ZrP2 (Pnma) | DFT-PBEsol | N(E) within ~0.4 eV of E_F: 0.177 states/eV per atom
lithium chloride (LiCl) (No. 186) | DFT-PBE | ρ: 1.672 g/cm3 | nearest-neighbor distance averaged over all atoms: 2.390 Å | unit cell dimension a: 3.933 Å | c: 6.285 Å | min. NN distance for Li: 2.390 Å; vs experimental value: LiCl (Fm-3m): density 2.1 g/cm³ (298 K); LiCl (P63mc): a = 3.852, c = 6.118 Å (film, 223 K, powder X-ray diffraction)
Zr4Al2CN (No. 164), -3% uniaxial strain along [11-20] | DFT-PBEsol | unit cell dimension a: 3.249 Å | c: 14.50 Å | ρ: 5.673 g/cm3 | nearest-neighbor distance averaged over all atoms: 2.425 Å | shortest Al–neighbor distance in the first coordination shell: 2.979 Å | longest Al–neighbour distance in the first coordination sphere: 3.249 Å
HfZr2Ta3N6 (No. 25), +0.5% biaxial strain in the (010) plane | DFT-PBE | unit cell dimension a: 3.188 Å | cell length b: 4.483 Å | c: 9.609 Å | ρ: 11.95 g/cm3 | nearest-neighbor distance averaged over all atoms: 2.231 Å | shortest Ta–neighbor distance in the first coordination shell: 2.194 Å
C15 LuNi2, +1.6% uniaxial strain along [001], other dimensions held | DFT-PBE | nearest-neighbor distance averaged over all atoms: 2.650 Å | shortest Lu–neighbor distance in the first coordination shell: 2.941 Å | longest Lu–neighbour distance in the first coordination sphere: 3.084 Å
TiMoAl6 (No. 123), -1% uniaxial strain along [001] | DFT (LDA) | volume per atom: 14.4 Å3/atom
PbGa5P4 (No. 160) | SevenNet-0 (machine-learned potential) | G_VRH: 14.80 GPa | VRH-averaged elastic modulus E: 40.68 GPa | elastic modulus C11: 80.25 GPa | elastic modulus C12: 40.63 GPa | elastic modulus C13: 39.73 GPa | elastic modulus C33: 84.21 GPa
ordered Hf0.25Zr0.75S2 (No. 121) | DFT-PBEsol | enthalpy of formation: -1.42 eV/atom
PbIrPAs (No. 156) | DFT (r2SCAN) | ρ: 8.368 g/cm3 | nearest-neighbor distance averaged over all atoms: 2.418 Å | unit cell dimension a: 3.730 Å | c: 8.320 Å | average distance from the Ir site to its 4 nearest neighbors: 2.282 Å
Ba3HfZrO7 (No. 107) | MACE-MPA-0 (machine-learned potential) | elastic modulus C44: 52.92 GPa
BiGaO3 (P63/mmc) | SevenNet-l3i5 (machine-learned potential) | K_0: 149 GPa
rutile zinc(II) fluoride (No. 136), +3% uniaxial strain along [001] | PET-OMat-S (machine-learned potential) | strain energy E_s: 3.777 meV atom⁻¹ | uniaxial stress σ (positive in tension): 3.189 GPa
MnFePdNi5 (No. 123) | r2SCAN+rVV10 | computed band gap: 0.00 eV
post-perovskite calcium iridate, +1.6% biaxial strain in the (001) plane, other dimensions held | SevenNet-l3i5 (machine-learned potential) | strain energy E_s: 6.534 meV atom⁻¹ | average in-plane stress (tensile positive): 5.402 GPa
ordered Sn0.5Ge0.25Si0.25 (No. 115) | DFT-PBEsol (remark: doubtful) | elastic modulus C44: 37.13 GPa | Poisson's ratio (Voigt–Reuss–Hill average): 0.276 | estimated Vickers hardness (empirical correlation): 4.529 GPa | polycrystalline longitudinal sound velocity: 4.370 km s⁻¹ | transverse sound velocity v_t of the polycrystalline aggregate: 2.432 km s⁻¹ | Debye temperature derived from elastic moduli: 266.6 K
CuAu-ordered In0.5Ga0.5Sb | DFT-PBE (remark: without LO-TO splitting) | maximum zone-center phonon frequency (no LO-TO splitting): 188 1/cm